Q: What does PBEsol give for Ta2W3Co4 (P-3m1)?
A: The E_f is 0.14 eV atom⁻¹.

Q: What does rev-vdW-DF2 give for monoclinic LiFeI4 (P2/m) (spins alternating (100) planes)?
A: The volume per atom is 30.8 Å3/atom.

Q: What does LDA give for monoclinic AgSbS16F6 (C2/c) (at 0.5 GPa)?
A: The calculated energy band gap is 1.97 eV.

Task: estimate the LDA result for monoclinic cobalt metaborate (C2/c) (spins up-up-down-down).
Answer: magnetic moment 0.00 μ_B/atom

Q: What does r²SCAN-L give for ScPt2Cd (P4/mmm) (remark: doubtful: it relaxed to a cell whose proportions differ from the given one's by over 8%)?
A: The E_f is -0.81 eV atom⁻¹.

Q: What does PET-MAD-S 1.6+D3(BJ) (machine-learned potential) give for triclinic C8H6BrN3O2 (P-1) (remark: without LO-TO splitting)?
A: The top zone-centre optical mode is 3189 cm-1.

Q: What does OFR2 give for rhombohedral MgMn2GeO6 (R3)?
A: The largest on-site spin moment is 4.278 Bohr magnetons.

Task: estimate the r2SCAN result for cubic La6Al2NO (Fm-3m) (-3% biaxial strain in the (110) plane, other dimensions held).
Answer: elastic strain energy 26.47 meV per atom and ⟨σ∥⟩ (tension positive) -5.754 GPa

Q: What does rVV10 give for triclinic C11H17NO3 (P1) (+1.5% uniaxial strain along [001])?
A: The volume per atom is 8.3 Å3/atom.
When unstrained C11H17NO3 (P1) is measured, the volume is 8.79 Å³/atom (150 K, diffraction).

Task: estimate the DD-PBE0 result for monoclinic Ca3MgMo4O16 (C2).
Answer: calculated minimum direct band gap 4.673 eV

Q: What does MN12-SX give for hcp Fe (P63/mmc) (+3.6% shear strain between [11-20] and [1-100])?
A: The calculated energy band gap is 0.00 eV.
Measurements on unstrained Fe (phase not stated) find a band gap of 0 eV (a metal, no gap).

Q: What does rVV10 give for tetragonal Na2HCl (P4/mmm)?
A: The E_f is -1.08 eV atom⁻¹.

Q: What does MN15-L give for NaMgAsI6 (P312)?
A: The calculated energy band gap is 2.53 eV.

Task: estimate the r2SCAN result for tetragonal Fe3GeO4 (I-42m) (remark: not the ground state).
Answer: volume per atom 12.8 Å3/atom

Task: estimate the r2SCAN result for trigonal In2Ga2N3As (P3m1).
Answer: density of states within about 0.2 eV of the Fermi energy 0.069 states/eV per atom

Q: What does PET-MAD-S 1.6 (machine-learned potential) give for trigonal ZrTi3Bi2P2 (P3m1)?
A: The volume per atom is 19.5 Å3/atom.

Task: estimate the PBEsol result for tetragonal Cu3BiO4 (I-42m).
Answer: density of states within about 0.2 eV of the Fermi energy 0.659 states/eV per atom, spin polarization near the Fermi level -32.63 % and largest on-site spin moment 0.225 Bohr magnetons

Task: estimate the PET-OMat-S (machine-learned potential) result for tetragonal Co2PtNiSi2 (P-4m2).
Answer: lowest optical-branch frequency at the BZ center (negative for an imaginary mode) 133.7 cm-1

Task: estimate the MACE-MPA-0 (machine-learned potential) result for Hg3Zn2S5 (I-4m2).
Answer: lowest optical-branch frequency at the BZ center (negative for an imaginary mode) 18.37 cm-1

Task: estimate the PET-OMat-S (machine-learned potential) result for tetragonal PdNi3 (I4/mmm).
Answer: lowest optical-branch frequency at the BZ center (negative for an imaginary mode) 115.2 cm-1

Q: What does PBEsol give for trigonal In3Al3P4As2 (P3m1) (+1% biaxial strain in the (0001) plane)?
A: The volume per atom is 24.0 Å3/atom.

Task: estimate the HSE06+D3 result for hexagonal antimony selenide bromide (P63mc).
Answer: calculated minimum direct band gap 1.536 eV, G_VRH 10.53 GPa, VRH-averaged elastic modulus E 26.68 GPa, C11 58.78 GPa, C12 21.10 GPa and C13 6.73 GPa

Q: What does MS-B86bl give for tetragonal Nb7Mo (P4/mmm) (-1.5% biaxial strain in the (110) plane)?
A: The calculated energy band gap is 0.00 eV.

Task: estimate the optB88-vdW result for orthorhombic SnGaCl5 (Immm) (remark: doubtful: it includes the strain energy of another functional's geometry).
Answer: E_f -1.27 eV atom⁻¹

Task: estimate the r²SCAN+D3(BJ) result for tetragonal Ag2Bi2ZrO4Se2 (I4/mmm).
Answer: volumetric mass density 8.729 g/cm³, average nearest-neighbor distance 2.446 Å, a 3.818 Å, c-axis length 24.72 Å and ⟨dNN⟩ (Ag site, 8-fold coordination) 2.730 Å

Task: estimate the HSE06+D3 result for C5Cl3BrOS (P21/c).
Answer: average first-shell bond length around the Cl site 1.701 Å

Q: What does PET-OMat-S (machine-learned potential) give for orthorhombic BaPbSn2O6 (Amm2) (-1% biaxial strain in the (001) plane)?
A: The elastic strain energy is 2.000 meV per atom and the ⟨σ∥⟩ (tension positive) is -2.078 GPa.

Task: estimate the PBEsol result for hexagonal RhPdAs (P-62m) (-2% uniaxial strain along [0001]).
Answer: volume per atom 14.5 Å3/atom

Task: estimate the rVV10 result for triclinic C32H30O8S2 (P-1) (at 0.5 GPa) (remark: doubtful: the k-points may have missed a band edge, or a crossing of bands).
Answer: electron effective mass 4.06 m0

Task: estimate the r2SCAN result for monoclinic La4Bi3Te (P2/c).
Answer: a 8.105 Å, length of lattice vector b 9.366 Å, c-axis length 8.110 Å, volumetric mass density 7.498 g/cm³, average nearest-neighbor distance 3.295 Å and angle β between the conventional lattice vectors a and c 109.5 degrees

Q: What does MACE-MPA-0 (machine-learned potential) give for potarite (PdHg) (P4/mmm) (+3% shear strain between [100] and [001])?
A: The lowest optical-branch frequency at the BZ center (negative for an imaginary mode) is 107.2 cm-1.

Q: What does HSE03 give for monoclinic TaNb2Mo2W6 (Cm)?
A: The calculated energy band gap is 0.00 eV.